DFT results

Q: What does r²SCAN give for CoIr3Ga4 (Im-3m) (remark: the magnetic order is undecided)?
A: The max. atomic moment is 1.24 μB, the spontaneous magnetization is 0.07 T, the magnitude of the spin polarisation P at the Fermi energy is 30 % and the min(E_non-FM) − EFM is 2 meV per magnetic atom.

Q: What does r²SCAN give for Ni9Cu3O (P-31m)?
A: The bulk elastic modulus is 193 GPa.

Q: What does r²SCAN+rVV10 give for Rb5CuO3 (Immm)?
A: The computed direct band gap is 1.52 eV.

Q: What does r²SCAN+rVV10 give for MgB12C2 (Imma)?
A: The ρ_calc is 2.73 g/cm^3, the E_hull (compound itself excluded from the hull) is -40 meV per atom and the cohesive energy of the solid is 6.39 eV per atom.

Task: estimate the r²SCAN result for paracelsian (BaAl2Si2O8).
Answer: ρ_calc 3.33 g/cm^3, E_hull (compound itself excluded from the hull) -51 meV per atom and cohesive energy of the solid 6.45 eV per atom
Experimentally, it has a density of 3.34 g/cm³ (paracelsian, 298 K, X-ray diffraction).

Task: estimate the the study of a defect in DD-RSH-CAM (with r²SCAN's lattice and size correction) result for As on Se's site in Zn2Al2Se5 (P21).
Answer: DD-RSH-CAM donor ionization energy 2.78 eV, defect acceptor level above the VBM (DD-RSH-CAM) 0.76 eV and DD-RSH-CAM depth of the defect's deepest level from the nearer band edge 0.76 eV

Q: What does r²SCAN give for BeGeN2 (Pmc2_1)?
A: The average volume per atom is 9 Å³ per atom.

Q: What does r²SCAN give for Ti2Ta2SiB6 (P-6m2)?
A: The modulus of elasticity in shear is 173 GPa and the E-modulus is 425 GPa.

Q: What does HSE06 with spin-orbit coupling where it matters give for α-Ga2O3 (R-3c)?
A: The average electron effective mass is 0.26 m_0.
Experimentally, Ga2O3 (alpha (corundum, rhombohedral), R-3c) has an electron mass of 0.316 m_e (film, along c, infrared ellipsometry).

Task: estimate the r²SCAN result for ScTi8B18 (P6/mmm).
Answer: ρ_calc 4.42 g/cm^3, E_hull (compound itself excluded from the hull) 1 meV per atom, cohesive energy of the solid 6.75 eV per atom and density of states at the Fermi level 0.10 per eV per atom

Q: What does r²SCAN+rVV10 give for the scandium zirconium nitride Sc5Zr4N10 (C2/m)?
A: The net spin moment is 0.0 μB per atom.

Q: What does PBEsol give for Nb3WIr2Pt6 intermetallic (Pmm2)?
A: The average volume per atom is 15 Å³ per atom.

Q: What does r²SCAN give for RbTa22Nb4S4 (P4/mmm)?
A: The modulus of elasticity in shear is 40 GPa and the E-modulus is 107 GPa.

Q: What does PBEsol give for Ge3Se5 (P-3m1)?
A: The net spin moment is 0.0 μB per atom.

Q: What does r²SCAN0 give for MnAl7F24 (P-1)?
A: The ρ_calc is 3.35 g/cm^3 and the E_hull (compound itself excluded from the hull) is 13 meV per atom.

Task: estimate the r²SCAN result for Mn12Tl3Al14 intermetallic (P4/mmm).
Answer: bulk elastic modulus 63 GPa

Q: What does r²SCAN give for FeRh2Cu (Fm-3m)?
A: The ρ_calc is 10.41 g/cm^3, the E_hull (compound itself excluded from the hull) is 53 meV per atom, the cohesive energy of the solid is 4.94 eV per atom and the density of states at the Fermi level is 0.74 per eV per atom.

Task: estimate the r²SCAN result for two-layer pseudowollastonite (CaSiO3).
Answer: modulus of elasticity in shear 51 GPa and E-modulus 129 GPa

Q: What does r²SCAN+U+rVV10 give for Cu4URuV6O24 (P2_1/c)?
A: The ΔHf is -1.9 eV per atom.

Task: estimate the r²SCAN result for the hafnium silicide HfSi (Cmcm).
Answer: modulus of elasticity in shear 102 GPa and E-modulus 254 GPa

Q: What does evGW0 give for the hafnium tin oxide HfSn2O6 (P4_2/mnm)?
A: The computed VBM–CBM gap is 4.9 eV.

Q: What does r²SCAN give for a (1-10)-oriented surface of cesium titanium sulfide Cs3TiS3 (P-1) (remark: perhaps lowered by a distortion)?
A: The γ_surf is 0.2 J m⁻².

Task: estimate the HSE06, as a correction to r²SCAN result for a (101)-oriented surface of BaTe3O9 (P2_1/m).
Answer: HSE06 ionisation potential (IP) for the lowest-energy facet 5.61 eV and EA (HSE06) 2.25 eV

Task: estimate the r²SCAN result for a (111)-oriented surface of MgGaAlSnN4 (P-42_1c) (remark: may be polar).
Answer: γ_surf 2.2 J m⁻²

Task: estimate the r²SCAN result for Ga2AlSe3 (P-3c1).
Answer: computed VBM–CBM gap 1.9 eV

Task: estimate the HSEsol result for the thallium barium bismuth chloride TlBa6Bi5Cl30 (P-1).
Answer: computed direct band gap 3.26 eV, computed band gap with SOC 2.93 eV, ρ_calc 3.88 g/cm^3 and E_hull (compound itself excluded from the hull) 66 meV per atom

Q: What does the study of doping limits (r²SCAN, against HSE06's band edges) give for the barium bismuth oxide BaBi2O6 (P6_3/mcm)?
A: The n-type doping limit below the conduction band minimum is -0.97 eV and the p-type Fermi-level pinning energy above the valence-band maximum is 1.15 eV.

Task: estimate the HSE06 result for Cs2LiGe3As (R3m).
Answer: computed direct band gap 2.24 eV, computed band gap with SOC 1.78 eV, ρ_calc 4.23 g/cm^3 and E_hull (compound itself excluded from the hull) 39 meV per atom

Task: estimate the r²SCAN result for a neutral Sn vacancy defect in Y4RhSn4 intermetallic (C2/m) (tin chemical potential at its upper limit).
Answer: energy of formation 2.3 eV

Task: estimate the r²SCAN+rVV10 result for a (331)-oriented surface of silver iodide AgI (Fm-3m).
Answer: γ_surf 0.3 J m⁻²

Q: What does PBEsol give for KV2O5 (Pmmn)?
A: The max. atomic moment is 0.29 μB, the spontaneous magnetization is 0.00 T and the min(E_non-FM) − EFM is -20 meV per magnetic atom.

Q: What does r²SCAN+rVV10 give for HgCd2Se2S (Cmc2_1)?
A: The ρ_calc is 6.21 g/cm^3, the E_hull (compound itself excluded from the hull) is 29 meV per atom and the cohesive energy of the solid is 2.54 eV per atom.